| crystal | space group | system | lab value | theory | remark | highest Γ-point phonon frequency [cm⁻¹] |
|---|---|---|---|---|---|---|
| Mn2FeSi | Fm-3m | - | - | SevenNet-l3i5 (machine-learned potential) | not the ground state; without LO-TO splitting | 327 |
| FeSe | - | sheet, +1% uniaxial strain along a shortest lattice vector | - | MACE-MPA-0 (machine-learned potential) | without LO-TO splitting | 277 |
| rock-salt rubidium fluoride | Fm-3m | ε_biax = -2% in the (110) plane | unstrained RbF (Fm-3m): highest zone-centre phonon = 156 cm⁻¹ (far-infrared reflection) | PET-MAD-S 1.6 (machine-learned potential) | without LO-TO splitting | 191 |
| LaGeNO2 | Pmma | - | - | MACE-MPA-0 (machine-learned potential) | without LO-TO splitting | 864 |
| W4Ti | C2/m | - | - | PET-OMat-S (machine-learned potential) | without LO-TO splitting | 269 |
| B4SbAs2P | P-42m | - | - | GFN1-xTB (tight binding) | without LO-TO splitting | 748 |
| rock-salt CaS | Fm-3m | - | highest zone-centre phonon = 229 cm⁻¹ (single crystal, infrared reflection) | DFT (PBEsol) | without LO-TO splitting | 230 |
| RuTiAl2 | Fm-3m | - | - | MACE-MPA-0 (machine-learned potential) | without LO-TO splitting | 331 |
| ZrLu2Ba | P-6m2 | - | - | PET-OMat-S (machine-learned potential) | without LO-TO splitting | 146 |
| CdHgSTe | P3m1 | +1.6% biaxial strain in the (0001) plane | - | PET-OMat-S+D3(BJ) (machine-learned potential) | without LO-TO splitting | 252 |
| fluorite-type nickel disilicide | - | - | - | DFT (PBE) | without LO-TO splitting | 312 |
| RbMgF3 | Pm-3m | on the lattice of CsMgF3 | - | DFT (PBEsol) | without LO-TO splitting | 315 |